Computed values

When the (10-10) surface plane of hexagonal Ta2RhAl3 (space group P6_3/mmc) (sites: 1) is calculated with RPA, on RPBE's structures, the adsorption energy of OH in the RPA is -1.40 eV.

When trigonal GaSiO3 (space group P-31m) is calculated with r2SCAN+rVV10, the formation energy is -2.51 eV/atom.

When monoclinic Ca4LaO(BO3)3 (space group Cm) is calculated with r2SCAN, the net magnetic moment is 0.00 μB/atom.

We ran r2SCAN on tetragonal CuPdS2 (space group P4_2/mmc) and found that its volume is 18.1 Å³/atom.

We ran r2SCAN on the (010) surface plane of monoclinic NdTaO4 (space group C2/c) and found that its surface energy is 0.80 J/m2.

When La3Nb2N6 (space group I4/mmm) is calculated with r2SCAN, the formation energy is -1.57 eV/atom.

When the (210) surface of NbRhSi (space group Pnma) is calculated with r2SCAN, the surface energy is 2.42 J/m2.

When tetragonal Y2Cu2Ag (space group P4/mbm) is calculated with r2SCAN+rVV10, the formation energy is -0.23 eV/atom.

When monoclinic BaBiAs2 (space group C2/m) is calculated with HSE06 with spin-orbit coupling, the calculated band gap is 0.00 eV.

When tetragonal ErNi4P2 (space group P4_2/mnm) is calculated with r2SCAN, the density is 8.77 g/cm³, the energy above competing phases is -1 meV/atom and the states at Fermi level is 0.69 per eV per atom.

When cubic TiB12 (space group Fm-3m) (without spin polarization) is calculated with r2SCAN+rVV10, the density is 2.99 g/cm³, the cohesive energy is 6.30 eV/atom and the states at Fermi level is 0.132 per eV per atom.

We ran r2SCAN+U on triclinic Sr16V7SiO32 (space group P-1) and found that its volume is 13.1 Å³/atom.

When BaAg2 (space group P6/mmm) is calculated with r2SCAN, the net magnetic moment is 0.00 μB/atom.

Experiment gives Rb2KFeF6 (Fm-3m) a volume of 17.44 Å³/atom (293 K, diffraction). We ran r2SCAN+U on elpasolite Rb2KFeF6 and found that its volume is 17.5 Å³/atom.

When hexagonal Y5MgAl3 (space group P6_3/mcm) is calculated with r2SCAN, the volume is 25.8 Å³/atom.

When the (111) surface plane of cubic Sr2Ge (space group Fm-3m) is calculated with RPBE, the adsorption energy of H by RPBE is 0.30 eV.

When cubic Mg6ZrS8 (space group Fm-3m) is calculated with r2SCAN, with faces that a learned potential relaxed and DFT didn't, the formation energy of a 5 nm particle, from slabs that a learned potential relaxed and DFT didn't is -1.580 eV per atom.

We ran the study of doping limits (r2SCAN+rVV10, against HSE06's band edges) on monoclinic Ag2HgSnSeS3 (space group Cm) and found that its n-type doping limit below the conduction-band bottom is -0.071 eV and its p-type doping limit above the valence-band top is 0.28 eV.

Experiment gives FeVO4 (Cmcm) a volume of 11.86 Å³/atom (diffraction). When monoclinic FeVO4 (space group Cc) is calculated with r2SCAN, the volume is 10.3 Å³/atom.

When Ti2Ag (I4/mmm) is measured, the formation enthalpy is -6.901 kJ/mol (powder, direct synthesis calorimetry). We ran r2SCAN on tetragonal Ti2Ag (space group I4/mmm) and found that its formation energy is -0.04 eV/atom.

When monoclinic CrTaSe5 (space group P2_1/m) is calculated with r2SCAN+rVV10, the barrier to sliding is 5.30 meV/Å² and the barrier to sliding, at the harder gap if there are two is 5.30 meV/Å².

When monoclinic CdZr(AsO4)2 (space group C2/m) is calculated with r2SCAN+rVV10, the calculated band gap is 3.52 eV.

We ran a hydrogen-like model (on r2SCAN's band mass) on a substitutional Sn impurity at the In site in tetragonal In2GeSe (space group I-42d) (remark: a hydrogen-like estimate) and found that its defect's donor level by HSE06, below the conduction-band bottom is 0.00 eV and its defect's deepest level by HSE06, from the nearer band edge is 0.00 eV.

When Nb2Co21B6 (space group Fm-3m) is calculated with r2SCAN, the elongation of the equilibrium shape is 1, the flatness of the equilibrium shape is 1, the mean surface energy of the equilibrium shape is 2.84 J/m², the formation energy of a 5 nm particle is 0.023 eV per atom, the sphericity of the equilibrium shape is 0.99 and the share of the equilibrium shape on {100} is 6 %.